{"compound": "Sn2CSi5", "space_group": "Cmm2, #35", "system": "uniaxial [010] strain of -2.25%", "method": "DFT-PBE", "cell volume per atom [Å³ per atom]": 20.6}
{"compound": "bct indium", "system": "(001) plane strained biaxially by +3.6%", "method": "DFT-PBE", "cell volume per atom [Å³ per atom]": 27.8, "experiment": "unstrained In (I4/mmm): volume = 26.14 Å³/atom (diffraction)"}
{"compound": "Lu2TaPO8", "space_group": "Cm, #8", "method": "DFT-PBE", "cell volume per atom [Å³ per atom]": 11.6}
{"compound": "CSi2", "space_group": "Imm2, #44", "method": "SevenNet-l3i5 (machine-learned potential)", "cell volume per atom [Å³ per atom]": 13.2}
{"compound": "Na2PtCl6", "space_group": "Fm-3m", "method": "PET-MAD-S 1.6 (machine-learned potential)", "cell volume per atom [Å³ per atom]": 24.3}
{"compound": "1T-titanium diselenide", "method": "PBE+D3(BJ)", "cell volume per atom [Å³ per atom]": 20.5, "experiment": "volume = 21.80 Å³/atom (diffraction)"}
{"compound": "TaWS4", "space_group": "P-3m1, #164", "method": "r²SCAN+D3(BJ)", "cell volume per atom [Å³ per atom]": 18.7}
{"compound": "RuAs4", "space_group": "P21/c", "system": "-1% biaxial strain in the (100) plane", "method": "DFT-PBE", "cell volume per atom [Å³ per atom]": 19.1}
{"compound": "δ2-molybdenum mononitride", "method": "DFT (r2SCAN)", "cell volume per atom [Å³ per atom]": 10.0, "experiment": "MoN (P63mc): volume = 10.01 Å³/atom (diffraction)"}
{"compound": "GeSiO4", "space_group": "I-4, #82", "method": "PET-MAD-S 1.6 (machine-learned potential)", "cell volume per atom [Å³ per atom]": 15.3}
{"compound": "ScAu2", "space_group": "Fd-3m, #227", "method": "DFT-PBEsol", "cell volume per atom [Å³ per atom]": 18.9}
{"compound": "MgPdF4", "space_group": "Cmmm, #65", "system": "(010) plane strained biaxially by +2%", "method": "PW91", "cell volume per atom [Å³ per atom]": 13.3}